DFT results

hexagonal ReB2, at 8 GPa / LAK / volume: 9.0 A^3/atom; vs experiment: ReB2 (P63/mmc) at ambient pressure: volume 9.08 Å³/atom (diffraction)
Zr2WTiSi4 (space group Pm) / SevenNet-l3i5 (machine-learned potential) / volume: 16.1 A^3/atom
La3ScN (space group Pm-3m, #221) / DFT-r2SCAN / calculated band gap: 0.00 eV
cubic PbHfO3 (space group Pm-3m, #221) / PW91 / electron band mass: 0.27 m0
AgZn (space group P4/mmm, #123), relaxed from Cmmm / revPBE+D3(BJ) (remark: doubtful) / Fermi velocity averaged over the Fermi surface: 14.40 10⁵ m/s
wurtzite InN (space group P63mc), -4.5% biaxial strain in the (10-10) plane, other dimensions held / DFT-r2SCAN / strain energy per atom: 69.86 meV atom⁻¹ / mean in-plane stress σ∥ (positive = tensile): -16.99 GPa
LuNbO4 (space group Cmmm, #65) / DFT-PBE / electron band mass: 0.88 m0
rutile TiO2 / DFT-r2SCAN (remark: doubtful: it includes the strain energy of another functional's geometry) / total-energy difference E − E_Pnma: -57.21 meV atom⁻¹
zinc-blende GaP (space group F-43m, #216) / PBE+D3 / calculated minimum vertical band gap: 1.618 eV; vs experiment: smallest direct gap 2.9 eV (extrapolated to 0 K, photoconductivity)
Zn5Sn (space group R32, #155) / DFT-PBE / volume: 18.7 A^3/atom
SrAg4PbO4 (space group C2), +3% biaxial strain in the (010) plane / DFT-PBE / volume: 19.3 A^3/atom
Ru3NiSi4 (space group R3, #146) / LAK / average DOS within approximately ±0.2 eV of the Fermi level: 0.605 states/eV per atom
rock-salt LaS / DFT-PBE / volume: 25.5 A^3/atom; vs experiment: volume 25.08 Å³/atom (diffraction)
ScSbO4 (space group I41/amd, #141) / DFT-PBEsol (remark: without LO-TO splitting) / highest Γ-point phonon frequency: 826 1/cm
AuLi3 (space group P4/mmm, #123) / DFT-PBE / volume: 19.7 A^3/atom; vs experiment: AuLi3 (Fm-3m): volume 15.64 Å³/atom (diffraction)
hexagonal K3Bi (space group P63/mmc) / DFT-PBE / volume: 46.7 A^3/atom; vs experiment: volume 45.17 Å³/atom (diffraction)
RuNiAl4 (space group I4/mmm), -1.5% biaxial strain in the (001) plane, other dimensions held / DFT-PBE / average DOS within approximately ±0.2 eV of the Fermi level: 0.440 states/eV per atom
WSe3 (space group P4/ncc, #130), (001) biaxial strain, ε∥ = -1.5%, ε⊥ = 0 / HSE06@PBE / calculated minimum vertical band gap: 0.740 eV
ScCuZn (space group Cmcm, #63) / AM05 (remark: doubtful: it includes the strain energy of another functional's geometry) / formation energy: -0.30 eV/atom
ordered Mg0.5Zn0.5Te (space group Cm, #8) / DFT-PBEsol / calculated band gap: 1.51 eV
MgSnS3 (space group P1) / MACE-MPA-0 (machine-learned potential) / formation energy: -0.67 eV/atom
W4Nb (space group I4/mmm, #139) / DFT-PBE / average DOS within approximately ±0.2 eV of the Fermi level: 0.350 states/eV per atom / Drude ħω_p (rms average over x, y and z): 5.939 eV / unscreened plasma energy in the basal plane: 6.097 eV / bare c-axis plasma frequency ωp,c: 5.610 eV / direction-averaged ρλ: 12.33 10⁻¹⁶ Ω m² / basal-plane ρλ: 11.69 10⁻¹⁶ Ω m²
Nb8Al2C3N3 (space group P-3m1, #164), +1.5% uniaxial deformation along [0001] / DFT-PBE / volume: 12.9 A^3/atom
AuSbTe2 (space group R3m, #160) / DFT-r2SCAN / average DOS within approximately ±0.2 eV of the Fermi level: 0.556 states/eV per atom / Fermi velocity averaged over the Fermi surface: 8.461 10⁵ m/s
PdNi (space group P-3m1), -2% biaxial strain in the (0001) plane / DFT-PBEsol / lattice parameter along the a axis: 2.593 angstrom / unit-cell parameter c: 8.570 angstrom / ρ_calc: 10.99 g/cm³ / mean nearest-neighbour (NN) spacing: 2.503 angstrom / min. Ni–1NN distance: 2.414 angstrom / longest Ni–X distance (X = first-shell neighbor): 2.613 angstrom
SnZnSeTe (space group R3m, #160) / DFT (LDA) / average DOS within approximately ±0.2 eV of the Fermi level: 0.262 states/eV per atom / Fermi velocity averaged over the Fermi surface: 6.599 10⁵ m/s
Mn6GaO8 (space group R-3m) / PBE+U / formation energy: -1.74 eV/atom
Pt2IrNiSi4 (space group Pm, #6) / MACE-MPA-0 (machine-learned potential) / minimum optical phonon frequency ω_min at the Γ point (imaginary modes negative): 64.82 1/cm
SnCdSSe, nanosheet, constrained to the SnGeSSe lattice / AM05 (remark: doubtful) / E_vac − EF: 3.68 eV
ordered PtS0.75Se0.75Te0.5 (space group Pm, #6), +0.8% uniaxial deformation along [010] / DFT-PBEsol / longest Pt–X distance (X = first-shell neighbor): 2.672 angstrom / mean transverse normal strain: -0.407 %
CaCo2SnO6 (space group R32) / DFT-PBEsol / lattice parameter along the a axis: 5.263 angstrom / unit-cell parameter c: 12.25 angstrom / ρ_calc: 6.317 g/cm³ / mean nearest-neighbour (NN) spacing: 1.940 angstrom / min. Sn–1NN distance: 2.071 angstrom / longest Sn–X distance (X = first-shell neighbor): 2.071 angstrom
TiNbN2 (space group P-6m2, #187) / PET-OMAD-S (machine-learned potential) / B0: 273 GPa